Simulation summary

Task: estimate the r²SCAN result for Fe2Ga9La3 in Immm.
Answer: volume per atom 19.6 Å3/atom

Task: estimate the r²SCAN result for InNOZn in Pmc21.
Answer: volume per atom 13.8 Å3/atom

Q: What does r²SCAN give for AgAl3Mn2 in P4/mmm?
A: The volume per atom is 14.6 Å3/atom.

Task: estimate the r²SCAN result for As4Co7 in Amm2.
Answer: volume per atom 12.4 Å3/atom

Task: estimate the r²SCAN+rVV10 result for BaEuMnS3 in Cmcm.
Answer: volume per atom 25.5 Å3/atom

Task: estimate the r²SCAN result for PtRh2S4 in Fd-3m.
Answer: volume per atom 17.1 Å3/atom

Q: What does r²SCAN+rVV10 give for C7H5Cl2NS in P21/c?
A: The volume per atom is 12.8 Å3/atom.

Task: estimate the r²SCAN result for O8Rh4Y in R-3m.
Answer: volume per atom 12.7 Å3/atom

Task: estimate the r²SCAN result for SrPt2P in P6222.
Answer: volume per atom 19.9 Å3/atom

Task: estimate the r²SCAN+rVV10 result for AgSe3SrTm in P21/m.
Answer: volume per atom 25.3 Å3/atom

Q: What does r²SCAN+U give for CsO5PV in P212121?
A: The volume per atom is 17.4 Å3/atom.
As measured, it has a volume of 17.18 Å³/atom (296 K, diffraction).

Task: estimate the r²SCAN result for O45S8Ta8 in R-3.
Answer: volume per atom 13.5 Å3/atom